DFT results

Calculations on V2Cr2Mo in Amm2 with MACE-MPA-0 (machine-learned potential) yield an atomic volume of 13.2 Å³ per atom.
With SevenNet-l3i5 (machine-learned potential), we obtain for Ta2VB4 in Immm (remark: without LO-TO splitting) a highest-frequency Γ mode without LO–TO splitting of 939 1/cm.
Calculations on Zr3Ti2NbN6 in P3m1 with MACE-MPA-0 (machine-learned potential) yield a compression modulus of 263 GPa.
Calculations on Na2InI3 in Immm with PET-MAD-S 1.6 (machine-learned potential) yield a ΔEf of -1.26 eV per atom.
Calculations on V2MoO8 in Cmm2 (+2% biaxial strain in the (001) plane, other dimensions held) with CHGNet 0.3.0 (machine-learned potential) yield a total energy per atom referenced to zero strain of 11.09 meV/atom and a direction-averaged in-plane stress σip (positive for tension) of 6.261 GPa.
With M06-SX, we obtain for SiSn in P-6m2 (-2% biaxial strain in the (0001) plane) a calculated direct band gap of 1.016 eV.
Calculations on Mo2IrNiCu2Al2 in P-4m2 with BLYP (remark: doubtful: it includes the strain energy of another functional's geometry) yield a ΔEf of -0.09 eV per atom.
Calculations on wolfram (W) (+1% uniaxial strain along [111], other dimensions held) with optB86b-vdW yield a near-Fermi-level density of states (DOS, window half-width ≈ 0.2 eV) of 0.463 states/eV per atom, a Fermi-surface average of vF of 8.128 10⁵ m/s, a direction-averaged ωp of 7.628 eV, an in-plane Drude plasma frequency of 7.628 eV, a Drude plasma energy ħω_p along the c axis of 7.628 eV and a direction-averaged ρλ of 8.232 10⁻¹⁶ Ω m². When W (Im-3m) is measured, the product of resistivity and mean free path is 10.1 10⁻¹⁶ Ω m² (film, by Fuchs' model, Fuchs-Sondheimer fit of resistivity against thickness). When unstrained W (Im-3m) is measured, the plasma energy is 6.4 eV and the plasma energy is 6.2 eV (295 K, Drude fit).
Calculations on RuPd2NiGe2 in P-4m2 (+1% uniaxial strain along [001]) with DFT (r2SCAN) (remark: without LO-TO splitting) yield a highest-frequency Γ mode without LO–TO splitting of 278 1/cm.
Calculations on Sr6SnSiNF in F-43m with hybrid DFT (HSE06) yield a calculated band gap Eg of 0.38 eV.
With hybrid DFT (HSE06), we obtain for Cs2K2Cd4AsP3 in Cm (remark: doubtful: it includes the strain energy of another functional's geometry) a mixing energy relative to CsKCd2P2 and CsKCd2As2 in the P-3m1 structure of 2.568 meV/atom.
Calculations on NbRu3Si2 in P4/mmm with DFT (r2SCAN) yield a density ρ of 9.313 g cm⁻³, an average nearest-neighbor distance of 2.537 angstrom, a length of lattice vector a of 2.915 angstrom, a cell parameter along the c axis of 9.491 angstrom and an average distance from the Nb site to its 14 nearest neighbors of 2.891 angstrom.
With DFT (PBEsol), we obtain for YZrBi in I4/mmm (on the lattice of ScZrBi) (remark: without LO-TO splitting) a highest-frequency Γ mode without LO–TO splitting of 222 1/cm.
With hybrid DFT (HSE06), we obtain for WNbMo4 in P-3m1 a GH of 129.6 GPa, a Young's modulus E in the Hill approximation of 336.1 GPa, an elastic stiffness coefficient c11 of 439.2 GPa, an elastic stiffness coefficient c12 of 190.8 GPa, an elastic stiffness coefficient c13 of 205.2 GPa and an elastic stiffness coefficient c33 of 400.6 GPa.
With GAM, we obtain for YPd4Ag in F-43m (remark: without LO-TO splitting) a highest-frequency Γ mode without LO–TO splitting of 261 1/cm.
Calculations on CaZrPd2 in P4/mmm with SevenNet-l3i5 (machine-learned potential) yield a ΔEf of -0.66 eV per atom.
Calculations on zirconium(III) nitride (ZrN) in P-62m with hybrid DFT (HSE06) yield an atomic volume of 13.0 Å³ per atom. Experimentally, ZrN (Fm-3m) has a volume of 11.99 Å³/atom (diffraction).
Calculations on ZrNbGe2Sb2 in P4mm with PET-MAD-S 1.6 (machine-learned potential) yield an elastic stiffness coefficient c44 of 88.97 GPa, a ν (Hill average) of 0.180, a polycrystalline longitudinal elastic wave velocity vl of 5.084 km/s, a transverse elastic wave velocity in the polycrystal of 3.178 km/s and a Debye temperature from elastic constants of 382.5 K.
With hybrid DFT (HSE06), we obtain for MoC in Cmcm (at 8 GPa) a minimum optical phonon frequency ω_min at the Γ point (imaginary modes negative) of 140.0 1/cm.
Calculations on SrAg2Se2 in P-3m1 with PET-MAD-S 1.6 (machine-learned potential) yield an elastic stiffness coefficient c44 of 10.39 GPa, a ν (Hill average) of 0.355, a polycrystalline longitudinal elastic wave velocity vl of 3.417 km/s, a transverse elastic wave velocity in the polycrystal of 1.621 km/s and a Debye temperature from elastic constants of 185.8 K.
Calculations on Mg2Zn3S2Te3 in R3m with DFT (r2SCAN) yield a length of lattice vector a of 4.204 angstrom, a cell parameter along the c axis of 51.93 angstrom, a density ρ of 4.335 g cm⁻³ and an average nearest-neighbor distance of 2.492 angstrom.
Calculations on HfSiO4 in I41/amd (+2% biaxial strain in the (110) plane) with hybrid DFT (HSE06) yield a length of lattice vector a of 6.583 angstrom, a cell parameter along the c axis of 6.079 angstrom, a density ρ of 6.829 g cm⁻³, an average nearest-neighbor distance of 1.713 angstrom, a minimum first-shell coordination distance d_min of O of 1.631 angstrom and a maximum distance from O to its first-shell neighbors of 1.631 angstrom. Measurements on unstrained HfSiO4 (hafnon, zircon type, I41/amd) find a = 6.58, c = 5.98 Å (X-ray diffraction). Measurements on unstrained HfSiO4 (tetragonal, I41/amd) find a density of 7 g/cm³ (298 K).
Calculations on VPd3 in Pm-3m (+2.4% biaxial strain in the (111) plane) with SCAN+rVV10 (remark: not the ground state) yield a calculated band gap Eg of 0.00 eV.
With HISS, we obtain for Pt2AgGa2 in P-3m1 a near-Fermi-level density of states (DOS, window half-width ≈ 0.2 eV) of 0.267 states/eV per atom.
With DFT (PBEsol), we obtain for BaSr3Ni4Si4 in I4mm (+2.25% biaxial strain in the (100) plane) a near-Fermi-level density of states (DOS, window half-width ≈ 0.4 eV) of 0.699 states/eV per atom and a direction-averaged in-plane stress σip (positive for tension) of 1.261 GPa.
Calculations on SrB2SiO6 in R-3 with DFT (r2SCAN) yield an atomic volume of 10.2 Å³ per atom.
Calculations on BaMgPO4F in C2/c with PBEsol0 yield a calculated direct band gap of 7.967 eV, a GH of 30.19 GPa, a Young's modulus E in the Hill approximation of 81.78 GPa, a ν (Hill average) of 0.354, a polycrystalline longitudinal elastic wave velocity vl of 5.515 km/s and a transverse elastic wave velocity in the polycrystal of 2.620 km/s.
Calculations on RbAlBrCl5 in P1 with hybrid DFT (HSE06) yield a calculated band gap Eg of 4.03 eV.
Calculations on RbMgTeI in P3m1 with DFT (r2SCAN) yield a density ρ of 3.744 g cm⁻³, an average nearest-neighbor distance of 2.974 angstrom, a length of lattice vector a of 4.648 angstrom, a cell parameter along the c axis of 8.636 angstrom and an average distance from the Rb site to its 6 nearest neighbors of 3.643 angstrom.
With revTPSS, we obtain for W2CuNi in P4/mmm an atomic volume of 13.1 Å³ per atom.
Calculations on HfZrPtSe6 in P3m1 (+1.12% shear strain between [11-20] and [1-100]) with rVV10 (remark: without LO-TO splitting) yield a highest-frequency Γ mode without LO–TO splitting of 246 1/cm.
Calculations on Ti6O in P-31m (-1% biaxial strain in the (11-20) plane) with SevenNet-l3i5 (machine-learned potential) yield an atomic volume of 15.2 Å³ per atom. Experiment gives unstrained Ti6O (P-31m) a volume of 15.43 Å³/atom (diffraction).